Simulation summary

Q: What does PBEsol give for tetragonal La₂PTe in P4/mmm, no. 123?
A: The density is 6.104 g/cm^3, the average distance from each atom to its closest neighbor is 3.094 Å, the mean Te–neighbor distance (6 nearest neighbors) is 3.096 Å and the mean P–neighbor distance (6 nearest neighbors) is 3.096 Å.

Task: estimate the PBEsol result for CaMg2N2 in P-3m1.
Answer: density 2.976 g/cm^3, average distance from each atom to its closest neighbor 2.209 Å, a-axis lattice constant 3.528 Å, cell parameter along the c axis 6.043 Å and ⟨d⟩ from the N site to its 7 NNs 2.341 Å
Measurements on CaMg2N2 (P-3m1) find a = 3.54, c = 6.091 Å.

Q: What does PBEsol give for tetragonal sodium zinc arsenide (NaZnAs) in P4/nmm, no. 129?
A: The density is 4.529 g/cm^3, the average distance from each atom to its closest neighbor is 2.724 Å, the a-axis lattice constant is 4.126 Å, the cell parameter along the c axis is 7.033 Å and the ⟨d⟩ from the Zn site to its 4 NNs is 2.568 Å.
In the lab, it shows a = 4.176 Å.

Q: What does PBEsol give for AlB2-type HfB2 in P6/mmm?
A: The density is 11.36 g/cm^3, the average distance from each atom to its closest neighbor is 2.037 Å, the a-axis lattice constant is 3.128 Å, the cell parameter along the c axis is 3.454 Å and the ⟨d⟩ from the Hf site to its 12 NNs is 2.499 Å.
Measurements on it find a density of 11.2 g/cm³ (hexagonal, theoretical density) and a = 3.141 Å (hexagonal).

Q: What does PBEsol give for MgGeS3 in R-3?
A: The density is 3.413 g/cm^3, the average distance from each atom to its closest neighbor is 2.410 Å, the a-axis lattice constant is 6.172 Å, the cell parameter along the c axis is 17.09 Å and the ⟨d⟩ from the S site to its 4 NNs is 2.490 Å.

Q: What does PBEsol give for B2 YIr in Pm-3m?
A: The density is 12.05 g/cm^3, the average distance from each atom to its closest neighbor is 2.930 Å, the a-axis lattice constant is 3.384 Å and the ⟨d⟩ from the Y site to its 8 NNs is 2.930 Å.
Experimentally, YIr (Pm-3m) has a = 3.4 Å (diffraction).

Task: estimate the PBEsol result for NiAl in R-3m.
Answer: density 6.064 g/cm^3, average distance from each atom to its closest neighbor 2.479 Å and mean Ni–neighbor distance (8 nearest neighbors) 2.479 Å
As measured, NiAl (Pm-3m) has a density of 5.86 g/cm³.

Q: What does PBEsol give for trigonal yttrium aluminum nitride (YAlN₂) in P3m1, no. 156?
A: The density is 4.239 g/cm^3, the average distance from each atom to its closest neighbor is 1.978 Å, the a-axis lattice constant is 3.460 Å, the cell parameter along the c axis is 5.439 Å and the ⟨d⟩ from the Y site to its 4 NNs is 2.187 Å.

Q: What does PBEsol give for matlockite-type PbFI?
A: The density is 7.464 g/cm^3, the average distance from each atom to its closest neighbor is 2.803 Å, the a-axis lattice constant is 4.157 Å, the cell parameter along the c axis is 9.091 Å and the ⟨d⟩ from the I site to its 13 NNs is 3.759 Å.
Experiment gives PbFI (P4/nmm) a = 4.237, c = 8.8 Å (single crystal, single-crystal diffraction).

Task: estimate the PBEsol result for zinc-blende CdSe in F-43m.
Answer: density 5.626 g/cm^3, average distance from each atom to its closest neighbor 2.637 Å, a-axis lattice constant 6.091 Å and smallest separation between any cadmium atom and another atom 2.637 Å
Measurements on it find a density of 5.74 g/cm³ (zincblende, 300 K) and a = 6.077 Å (zinc blende).

Task: estimate the PBEsol result for cubic aluminum gallium arsenide (Al₃GaAs₄) in P4̄3m, no. 215.
Answer: density 4.087 g/cm^3, average distance from each atom to its closest neighbor 2.458 Å, a-axis lattice constant 5.677 Å, mean Ga–neighbor distance (4 nearest neighbors) 2.460 Å and mean Al–neighbor distance (4 nearest neighbors) 2.458 Å

Task: estimate the PBEsol result for Si2P2O in Cmc21.
Answer: density 2.474 g/cm^3, average distance from each atom to its closest neighbor 1.889 Å, a-axis lattice constant 10.04 Å, length of lattice vector b 6.185 Å, cell parameter along the c axis 5.802 Å and ⟨d⟩ from the P site to its 3 NNs 2.244 Å

Q: What does PBEsol give for tetragonal hafnium niobium carbide (HfNbC₂) in P4/mmm, no. 123?
A: The density is 10.60 g/cm^3, the average distance from each atom to its closest neighbor is 2.254 Å, the a-axis lattice constant is 3.204 Å, the cell parameter along the c axis is 4.507 Å and the ⟨d⟩ from the Hf site to its 6 NNs is 2.261 Å.

Q: What does PBEsol give for CrB-type tantalum monoboride?
A: The density is 14.34 g/cm^3, the average distance from each atom to its closest neighbor is 2.134 Å, the a-axis lattice constant is 3.265 Å, the length of lattice vector b is 8.649 Å, the cell parameter along the c axis is 3.145 Å and the ⟨d⟩ from the Ta site to its 7 NNs is 2.416 Å.
In the lab, it shows a density of 14.2 g/cm³ (orthorhombic, 298 K) and a = 3.275, b = 8.66, c = 3.153 Å (on the paper's own axes).

Q: What does PBEsol give for cubic Nb-In compound Nb₃In in Fm3̄m, no. 225?
A: The density is 8.953 g/cm^3, the average distance from each atom to its closest neighbor is 2.873 Å, the a-axis lattice constant is 6.634 Å, the mean Nb–neighbor distance (8 nearest neighbors) is 2.873 Å and the mean In–neighbor distance (8 nearest neighbors) is 2.873 Å.

Task: estimate the PBEsol result for rock-salt barium monotelluride in Fm3̄m, no. 225 (biaxially strained by +1% in the (110) plane).
Answer: density 5.180 g/cm^3, average distance from each atom to its closest neighbor 3.479 Å, smallest first-neighbour distance of tellurium 3.479 Å, longest Te bond length in the first coordination shell 3.509 Å and out-of-plane strain normal to (110) -0.752 %
When unstrained BaTe (Fm-3m) is measured, the density is 5.13 g/cm³ (298 K).

Task: estimate the PBEsol result for cubic Al₄SbAs₃ in P4̄3m, no. 215.
Answer: density 3.860 g/cm^3, average distance from each atom to its closest neighbor 2.499 Å, a-axis lattice constant 5.804 Å, mean As–neighbor distance (4 nearest neighbors) 2.484 Å and mean Sb–neighbor distance (4 nearest neighbors) 2.606 Å

Q: What does PBEsol give for cubic Nb-Ru-Ta compound NbRu₂Ta in Fm3̄m, no. 225?
A: The density is 12.78 g/cm^3, the average distance from each atom to its closest neighbor is 2.718 Å, the a-axis lattice constant is 6.277 Å and the ⟨d⟩ from the Ta site to its 8 NNs is 2.718 Å.

Q: What does PBEsol give for dolomite-type SrB₂SnO₆?
A: The density is 4.512 g/cm^3, the average distance from each atom to its closest neighbor is 1.565 Å, the a-axis lattice constant is 4.957 Å, the cell parameter along the c axis is 16.81 Å and the ⟨d⟩ from the Sr site to its 6 NNs is 2.521 Å.
In the lab, SrB2SnO6 (R-3) shows a = 4.941, c = 16.768 Å (diffraction).

Q: What does PBEsol give for CuAl2-type CuIn₂?
A: The density is 8.495 g/cm^3, the average distance from each atom to its closest neighbor is 2.741 Å, the a-axis lattice constant is 6.625 Å, the cell parameter along the c axis is 5.223 Å and the ⟨d⟩ from the Cu site to its 10 NNs is 2.767 Å.

Task: estimate the PBEsol result for trigonal Au-Ag-Sn compound AuAg₂Sn in P3̄m1, no. 164.
Answer: density 11.76 g/cm^3, average distance from each atom to its closest neighbor 2.866 Å, a-axis lattice constant 3.068 Å, cell parameter along the c axis 9.206 Å and ⟨d⟩ from the Sn site to its 12 NNs 3.025 Å

Q: What does PBEsol give for α-lithia (biaxially strained by +2% in the (001) plane)?
A: The density is 1.991 g/cm^3, the average distance from each atom to its closest neighbor is 2.008 Å, the smallest first-neighbour distance of lithium is 2.008 Å, the longest Li bond length in the first coordination shell is 2.008 Å and the out-of-plane strain normal to (001) is -0.402 %.
Measurements on unstrained Li2O (Fm-3m) find a density of 2 g/cm³ (293 K).

Q: What does PBEsol give for cubic Hf-Au-Zn compound HfAu₂Zn in Fm3̄m, no. 225?
A: The density is 15.51 g/cm^3, the average distance from each atom to its closest neighbor is 2.809 Å, the a-axis lattice constant is 6.488 Å and the ⟨d⟩ from the Zn site to its 8 NNs is 2.809 Å.

Q: What does PBEsol give for SnCu2 in I4/mmm?
A: The density is 8.944 g/cm^3, the average distance from each atom to its closest neighbor is 2.603 Å, the a-axis lattice constant is 3.391 Å, the cell parameter along the c axis is 7.939 Å and the ⟨d⟩ from the Sn site to its 10 NNs is 2.728 Å.

Task: estimate the PBEsol result for SbAlP2 in P3m1.
Answer: density 3.461 g/cm^3, average distance from each atom to its closest neighbor 2.431 Å, a-axis lattice constant 3.833 Å, cell parameter along the c axis 7.943 Å and ⟨d⟩ from the Sb site to its 4 NNs 2.811 Å

Task: estimate the PBEsol result for orthorhombic tin tungsten oxide (SnW₃O₈) in Immm, no. 71.
Answer: density 9.572 g/cm^3, average distance from each atom to its closest neighbor 1.998 Å, a-axis lattice constant 5.907 Å, length of lattice vector b 6.742 Å, cell parameter along the c axis 6.955 Å and mean Sn–neighbor distance (6 nearest neighbors) 2.107 Å

Task: estimate the PBEsol result for tetragonal dizirconium silicide in I4/mcm, no. 140.
Answer: density 6.182 g/cm^3, average distance from each atom to its closest neighbor 2.744 Å, a-axis lattice constant 6.555 Å, cell parameter along the c axis 5.265 Å and ⟨d⟩ from the Zr site to its 15 NNs 3.184 Å
Measurements on it find a density of 6 g/cm³ (C16) and a = 6.612, c = 5.294 Å (CuAl2 type (C16), X-ray diffraction).

Q: What does PBEsol give for Rb6TeSe2 in Immm?
A: The density is 3.307 g/cm^3, the average distance from each atom to its closest neighbor is 3.471 Å, the a-axis lattice constant is 5.740 Å, the length of lattice vector b is 8.132 Å, the cell parameter along the c axis is 17.18 Å and the mean Se–neighbor distance (8 nearest neighbors) is 3.473 Å.

Q: What does PBEsol give for CsRb3H4 in Pm-3m?
A: The density is 2.976 g/cm^3, the average distance from each atom to its closest neighbor is 3.016 Å, the a-axis lattice constant is 6.032 Å, the mean Cs–neighbor distance (6 nearest neighbors) is 3.016 Å and the mean Rb–neighbor distance (6 nearest neighbors) is 3.016 Å.

Task: estimate the PBEsol result for zinc-blende InP in F-43m (-0.5% biaxial strain in the (001) plane).
Answer: density 4.782 g/cm^3, average distance from each atom to its closest neighbor 2.543 Å, smallest first-neighbour distance of indium 2.543 Å, longest In bond length in the first coordination shell 2.543 Å and out-of-plane strain normal to (001) 0.554 %
In experiments on unstrained InP (cubic, F-43m), the density is 4.81 g/cm³ (300 K).

Q: What does PBEsol give for trigonal carborundum in P3m1, no. 156?
A: The density is 3.216 g/cm^3, the average distance from each atom to its closest neighbor is 1.886 Å, the a-axis lattice constant is 3.080 Å, the cell parameter along the c axis is 12.60 Å and the smallest separation between any silicon atom and another atom is 1.885 Å.
Measurements on SiC (hexagonal, P63mc) find a density of 3.17 g/cm³ (single crystal).

Task: estimate the PBEsol result for rhombohedral aluminum indium nitride (AlInN₂) in R3̄m, no. 166.
Answer: density 6.762 g/cm^3, average distance from each atom to its closest neighbor 2.139 Å, a-axis lattice constant 3.076 Å, cell parameter along the c axis 15.27 Å and ⟨d⟩ from the Al site to its 6 NNs 2.090 Å